DFT results

crystal; space group; case; functional; remark; result; experiment
LiAgF4; P21/c; (001) surface, 12.1 Å film; HSE06@PBE; -; computed band-gap energy 2.67 eV; -
cubic intermetallic HfTiW4; No. 216; substitutional niobium on the tungsten site, dopant: Nb, 6.25%; r2SCAN; -; electronic DOS in a window of about ±0.4 eV centered on the Fermi energy 0.464 states/eV per atom; -
NiAs-type magnesium telluride(10-10) slab; -; d_slab = 7.3 Å; PBE; -; electron affinity χ 4.10 eV; -
shandite-type Co3InSnS2; -; -; PBE; -; "length of lattice vector a 5.301 Å; cell parameter along the c axis 13.65 Å"; a = 5.311, c = 13.476 Å (shandite-type, hexagonal setting, powder X-ray diffraction)
orthorhombic intermetallic Pd3Li3Al2; No. 25; substitutional cobalt on the palladium site (site 1 of 2), 1/12 substitution; PBE; -; "electronic DOS in a window of about ±0.4 eV centered on the Fermi energy 0.463 states/eV per atom; spin polarisation near the Fermi level -13.13 %; total spin moment per cell 1.455 μB; max. atomic spin moment ms 1.293 μB"; -
tetragonal intermetallic MoCrAl(110) slab; No. 107; d_slab = 6.6 Å; PBE; doubtful; "average nearest-neighbor distance ⟨dNN⟩ 2.502 Å; film thickness (nucleus to nucleus) 4.695 Å; shortest interatomic distance d_min 2.416 Å"; -
orthorhombic gadolinium yttrium germanide (GdYGe2); No. 38; (010) surface, d_slab = 4.3 Å; PBEsol; -; surface energy 1.79 J/m2; -
ZnWO4; P2/c; (001) surface, 10.0 Å film; RPBE; doubtful: it includes the strain energy of another functional's geometry; surface energy 0.50 J/m2; -
trigonal indium gallium sulfide (InGaS2); No. 156; -; PBE+D3(BJ); -; atomic volume 23.7 Å^3/atom; -
HfC; -; (110) film, about 14 Å thick, with Nb for the outermost Hf; PBEsol; -; computed band-gap energy 0.00 eV; -
rhombohedral CuInPI(11-20) slab; No. 160; d_slab = 6.2 Å; LDA; -; computed band-gap energy 0.70 eV; -
tetragonal lithium scandium indium oxide (Li2ScInO4); No. 119; substitutional manganese on the lithium site (site 1 of 2), 1/8 substitution; HSE03; doubtful: the moment doesn't fit the electron count, so bands are partly filled on this k-mesh; "computed largest gap near EF 2.020 eV; computed occupied-unoccupied gap 0.000 eV; total spin moment per cell 5 μB; max. atomic spin moment ms 4.208 μB"; -
tetragonal intermetallic BaAl4(100) slab; No. 139; d_slab = 9.0 Å; PBEsol; -; "average nearest-neighbor distance ⟨dNN⟩ 2.830 Å; film thickness (nucleus to nucleus) 6.994 Å; shortest interatomic distance d_min 2.640 Å"; -
monoclinic intermetallic PdNi5; No. 10; -; PBEsol; -; "electronic DOS in a window of about ±0.2 eV centered on the Fermi energy 1.660 states/eV per atom; spin polarisation near the Fermi level -78.98 %; max. atomic spin moment ms 0.687 μB"; -
rhombohedral WSSe; No. 160; 2D sheet, 2L; HSE06@PBE; doubtful; ionization energy 5.81 eV; -
monoclinic Mg2Zn2SeTe3; No. 6; substitutional antimony on the tellurium site (site 3 of 3), at +2% equibiaxial strain parallel to the (001) plane ({0001} in the hexagonal setting), 1 of every 12 replaced; PBEsol+D3; doubtful; "total spin moment per cell 0.264 μB; max. atomic spin moment ms 0.116 μB"; -
tetragonal scandium indium nitride (ScInN2); No. 123; (110) surface, d_slab = 6.8 Å; LDA; -; WF 4.11 eV; -
orthorhombic germanium monoselenide; -; 2D sheet, 3L; rev-vdW-DF2; -; "average nearest-neighbor distance ⟨dNN⟩ 2.566 Å; vertical distance between the top and bottom atoms 13.68 Å; average spacing between neighboring layers 5.543 Å"; -
tetragonal BaZrO3 (BZO); No. 140; neutral zirconium vacancy defect, 30-atom supercell; PBE; -; "average outward movement of the atoms coordinating the defect site 0.095 Å; maximum displacement of a host atom from its unrelaxed position 0.147 Å"; -
Si2GeN4; Fd-3m; -; HSE06@PBE; -; computed band-gap energy 4.64 eV; -
orthorhombic scandium tantalum niobium oxide (Sc2TaNbO8); No. 21; -; HSEsol; doubtful: it includes the strain energy of another functional's geometry; mixing enthalpy with respect to I-4m2 ScTaO4 and I-4m2 ScNbO4 0.463 meV atom⁻¹; -
In3Ga3Se4S2; -; 2D sheet; HSE06@PBE; doubtful; electron affinity χ 3.82 eV; -
orthorhombic titanium tungsten germanide (Ti2WGe6); No. 21; -; PET-OMAD-S (machine-learned potential); -; atomic volume 15.2 Å^3/atom; -
rhombohedral Al2SeS; No. 160; neutral aluminum vacancy defect (site 1 of 4), 32-atom supercell; PBE+D3(BJ); doubtful: the moment doesn't fit the electron count, so bands are partly filled on this k-mesh; "computed largest gap near EF 0.694 eV; computed occupied-unoccupied gap 0.000 eV"; -